Calculated properties

GGA-PBEsol run on cubic ordered TiRhAs0.25P0.75 (space group P-43m) finished: conduction-band effective mass = 0.58 m_e
HSE12s run on Mg3PtPd, (001) film, about 9 Å thick ({110} on the underlying tetragonal axes), with Li for the outermost Mg finished: calculated electronic band gap = 0.00 eV
PET-OMAD-S (machine-learned potential) run on cubic Al1 Au1 Ti1 (space group F-43m) finished: Voigt–Reuss–Hill shear modulus = 64.84 GPa, isotropic Young's modulus in the Voigt–Reuss–Hill (VRH) scheme = 167.4 GPa, stiffness matrix element C11 = 198.4 GPa, stiffness matrix element C12 = 101.2 GPa, stiffness matrix element C44 = 78.64 GPa, Poisson's ratio from the Hill-averaged bulk and shear moduli = 0.291
r²SCAN run on rhombohedral Mo3 W4 (space group R3m), neutral W vacancy defect (next to 5 Mo and 3 W), 28-atom cell, Mo-rich growth conditions finished: ΔEf = 3.38 eV
r²SCAN run on Hf2NbCr2C5 (space group R3m), neutral Nb-on-Hf antisite (site 1 of 2), 40-atom cell, from the pure elements (remark: doubtful: it includes the strain energy of another functional's geometry) finished: ΔEf = 1.25 eV
DFT-LDA run on tetragonal Cr1 N3 Ti1 Zr1 (space group I4mm), (110) facet, slab thickness = 8.7 Å finished: electron work function = 3.06 eV
r²SCAN run on Ba3Ru2O7 (space group I4/mmm) finished: unit-cell edge length a = 4.034 Å, c = 21.23 Å
optB86b-vdW run on monoclinic ordered Hf0.875Ti0.125C (space group C2/m) finished: density of states within about 0.4 eV of the Fermi energy = 0.149 states/eV per atom
r²SCAN run on tetragonal Ir9 Pd1 W2 (space group P4/mmm), Cu at the Pd position, site fraction 1/4 finished: density of states within about 0.4 eV of the Fermi energy = 0.606 states/eV per atom
GGA-PBEsol run on rhombohedral Co1 Ir1 Ni2 Sc4 (space group R-3m), (11-20) facet, slab thickness = 4.4 Å finished: electron work function = 3.46 eV
r2SCAN+SOC run on Lu4PdAuCu2 (space group Pm) finished: calculated electronic band gap = 0.00 eV
HSE06+D3(BJ) run on monoclinic As1 Sb2 Se2 (space group C2/m) finished: calculated widest gap in the density of states around EF = 0.317 eV, calculated energy separation between the highest filled and lowest empty states = 0.317 eV
TPSS run on Rb3TaSe2Po2 (space group Fmm2), (110) surface, 21.2 Å film finished: calculated smallest valence-to-conduction band gap at the same k-point = 1.645 eV
HSE run on orthorhombic Ba1 Cu3 Ni2 (space group Cmcm), neutral interstitial O, calculated in a cell of 24 atoms finished: density of states within about 0.4 eV of the Fermi energy = 0.351 states/eV per atom
GGA-PBEsol run on uranyl metaborate, neutral O vacancy defect (next to 1 U) in a sheet, 27 atoms per supercell, pure elements as reference finished: ΔEf = 4.54 eV
DFT-LDA run on rhombohedral bismuth selenide, Al at the Bi position, site fraction 1/14 (remark: doubtful: it includes the strain energy of another functional's geometry) finished: ΔE_sub = -0.97 eV
GGA-PBEsol run on cubic As4 Hf4 Ir1 Rh3 (space group P-43m) finished: Voigt–Reuss–Hill shear modulus = 61.76 GPa, isotropic Young's modulus in the Voigt–Reuss–Hill (VRH) scheme = 165.4 GPa, highest Γ-point phonon frequency of the simulation cell = 217.5 cm-1, HfRhAs–HfIrAs mixing energy (F-43m endmembers as reference) = 0.606 meV per atom, Poisson's ratio from the Hill-averaged bulk and shear moduli = 0.339, polycrystalline longitudinal elastic wave velocity vl = 4.692 km s⁻¹
r²SCAN run on Pd2Au (space group I4/mmm) finished: unit-cell edge length a = 2.807 Å, c = 12.01 Å
DFT-LDA run on cubic Fe4 Hf1 Mg1 (space group F-43m), Os at the Fe position, site fraction 1/16 finished: density of states within about 0.4 eV of the Fermi energy = 0.856 states/eV per atom, spin polarisation near the Fermi level = 0.12 %, total magnetic moment per cell = 20.95 μB, largest single-site spin moment (m_max) = 1.579 μB
r²SCAN run on In1 La3 Ru1, (10-10)-cut slab, film thickness ~13 Å, plane indexed on the ordered lattice, Lu replacing the outermost La atoms finished: electron work function = 3.24 eV
r²SCAN run on hexagonal Au6 Ba2 Ge3 (space group P-62m) finished: V/N = 23.3 Å³/atom
HSE run on CoAgCu2 (space group R3m), (11-20) surface, 6.5 Å film (remark: doubtful: it includes the strain energy of another functional's geometry) finished: specific surface energy = 1.00 J/m^2
SevenNet-l3i5 (machine-learned potential) run on rhombohedral Au5 In1 (space group R32) finished: stiffness matrix element C44 = 5.29 GPa, highest Γ-point phonon frequency of the simulation cell = 118.7 cm-1, Poisson's ratio from the Hill-averaged bulk and shear moduli = 0.462, polycrystalline longitudinal elastic wave velocity vl = 2.827 km s⁻¹, transverse acoustic velocity vT in polycrystalline form = 0.754 km s⁻¹, ΘD (elastic) = 96.39 K
GGA-PBEsol run on trigonal O6 Ta1 Ti2 (space group P-31m), (11-20) facet, slab thickness = 9.9 Å finished: net magnetization = 0.11 μB/atom
r²SCAN run on Y3Al2 (space group P4/mbm), neutral H interstitial, 30-atom cell, Al-rich finished: ΔEf = -1.00 eV
PET-OMat-S (machine-learned potential) run on tetragonal Co1 Fe1 Hf1 Si2 (space group I-4m2) (remark: without LO-TO splitting) finished: highest phonon wavenumber at q = 0 (without LO–TO splitting) = 498 cm-1
HSE run on monoclinic mercury(II) cyanamide (space group C2/m) finished: V/N = 14.2 Å³/atom; vs experimental value: HgCN2 (P21/c): volume 15.25 Å³/atom (diffraction)
HSE run on tetragonal Al1 O8 Sc1 V2 (space group I-4m2) (remark: doubtful: two programs disagree under PBEsol) finished: ScVO4–AlVO4 mixing energy (I41/amd endmembers as reference) = 77.62 meV per atom
HSE run on trigonal Sc1 Si1 Zr1 (space group P31m), Ge at the Si position (next to 6 Sc and 3 Zr), site fraction 1/18 finished: ΔE_sub = -0.08 eV
GGA-PBEsol run on La2Ni3IrGe4 (space group P4mm), neutral Ir-on-Ni antisite (5-fold site), 30-atom cell finished: density of states within about 0.4 eV of the Fermi energy = 0.673 states/eV per atom
PET-MAD-S 1.6+D3(BJ) (machine-learned potential) run on rhombohedral Au3 Rb1 Si1 (space group R3), neutral Au vacancy defect, 35 atoms per supercell, pure elements as reference finished: ΔEf = 0.17 eV
GGA-PBEsol run on orthorhombic As1 Sc5 Se4 (space group Immm), neutral antisite Se on the Sc sublattice (site 2 of 3), 30 atoms per supercell, pure elements as reference finished: ΔEf = 2.47 eV